Task: estimate the HSEsol result for MgZnGa (P6₃/mmc) (remark: without LO-TO splitting).
Answer: maximum zone-center phonon frequency (no LO-TO splitting) 262 cm^-1

Task: estimate the PET-OMAD-S (machine-learned potential) result for CuPb₂P₃ (Imm2).
Answer: mean atomic volume 24.0 Å³ per atom

Q: What does HISS give for SrZn₂Si₂N (Fmmm)?
A: The mean atomic volume is 17.2 Å³ per atom.

Task: estimate the HSE06 result for BaCoNiSb2 (I-4m2) (remark: doubtful: it relaxed to a cell whose proportions differ from the given one's by over 8%).
Answer: calculated energy band gap 0.00 eV

Task: estimate the r2SCAN result for Rh₂CoAl₄ (R3̄m).
Answer: ΔH_f -0.78 eV/atom

Task: estimate the r2SCAN result for BeZn₂CdSeTe₃ (Pm).
Answer: static k value 10.1

Q: What does PBEsol give for Mg2HgO3 (I4/mmm)?
A: The mean atomic volume is 11.5 Å³ per atom.

Q: What does HSEsol+SOC give for TaAg₂Cu₃ (P4mm) (at 8 GPa)?
A: The calculated energy band gap is 0.00 eV.

Q: What does r2SCAN give for CaNiF₆ (R3̄) (+3% uniaxial strain along [1-100])?
A: The mean atomic volume is 12.9 Å³ per atom.

Q: What does AM05 give for Sc₄BiSb₃ (Cmmm)?
A: The ΔH_f is -0.88 eV/atom.

Q: What does vdW-DF3-opt2 give for In₂PbCl₆ (R3)?
A: The ΔH_f is -1.23 eV/atom.

Task: estimate the PET-OMat-S (machine-learned potential) result for TiIrCu₂ (P4/mmm).
Answer: mean atomic volume 13.4 Å³ per atom

Q: What does HSEsol give for PbP₂O₆ (C2/m) (remark: without LO-TO splitting)?
A: The maximum zone-center phonon frequency (no LO-TO splitting) is 1279 cm^-1.

Q: What does PET-OMat-S (machine-learned potential) give for MgCu2SiSe4 (Pmn21)?
A: The mean atomic volume is 22.5 Å³ per atom.
In experiments on MgCu2SiSe4 (Pmn21), the volume is 21.98 Å³/atom (293 K, diffraction).

Q: What does vdW-DF-cx give for FeB2 (R-3m)?
A: The DOS within ~0.2 eV of E_F is 0.574 states/eV per atom.

Task: estimate the PBEsol result for KB₂BiO₆ (R3̄) (on the lattice of KB2SbO6) (remark: without LO-TO splitting).
Answer: maximum zone-center phonon frequency (no LO-TO splitting) 1240 cm^-1

Task: estimate the HSE06 result for ZrRhPtPd (Pmmm).
Answer: lowest zone-center optical phonon frequency (negative if imaginary) 128.0 cm^-1

Q: What does RS-DDH give for Mg₂SeI₂ (P3̄m1)?
A: The calculated energy band gap is 3.76 eV.

Task: estimate the LDA result for ZrSi2C3 (Imm2) (remark: doubtful: it includes the strain energy of another functional's geometry).
Answer: ΔH_f -0.04 eV/atom

Task: estimate the r2SCAN+D4 result for B₄PAsSb₂ (Pmm2).
Answer: mean atomic volume 15.1 Å³ per atom

Q: What does PET-MAD-S 1.6 (machine-learned potential) give for SrCaPtAu (F4̄3m)?
A: The G_Hill is 22.53 GPa, the Hill-averaged Young's modulus is 59.64 GPa, the elastic tensor component C11 is 92.16 GPa, the elastic tensor component C12 is 38.57 GPa, the elastic tensor component C44 is 20.06 GPa and the Hill-averaged Poisson ratio is 0.324.

Task: estimate the PBE0-1/3 result for Ba2GaTaO6 (P4/mmm).
Answer: calculated E_g^dir 4.447 eV

Task: estimate the r2SCAN result for Ge₃Sn (R3m).
Answer: DOS within ~0.2 eV of E_F 0.037 states/eV per atom

Task: estimate the r2SCAN+rVV10 result for CdSnO3 (C2/m).
Answer: lowest zone-center optical phonon frequency (negative if imaginary) 71.92 cm^-1